r²SCAN predicts that rock-salt ScS (space group Fm-3m) has a volume of 17.7 Å^3/atom. Experimentally, it has a volume of 17.23 Å³/atom (diffraction).

r²SCAN+rVV10 predicts that NpPd$_{2}$Sb (space group P2$_{1}$/c) has a volume of 21.0 Å^3/atom.

r²SCAN+rVV10 gives NaIn4As3 (space group R-3m) a volume of 27.6 Å^3/atom.

r²SCAN+rVV10 predicts that Mg$_{2}$(BO$_{3}$)(OH) (space group Ama2) has a volume of 13.7 Å^3/atom.

r²SCAN predicts that YMgAuO$_{3}$ (space group P2$_{1}$/c) has a volume of 14.3 Å^3/atom.

r²SCAN gives RuSi$_{2}$O$_{6}$ (space group P2$_{1}$) a volume of 11.6 Å^3/atom.

r²SCAN+rVV10 predicts that Sr$_{2}$MnAuTe$_{2}$F$_{3}$ (space group R$\bar{3}$m) has a volume of 22.1 Å^3/atom.

r²SCAN+rVV10 predicts that Ag$_{5}$S$_{3}$ (space group Amm2) has a volume of 19.8 Å^3/atom.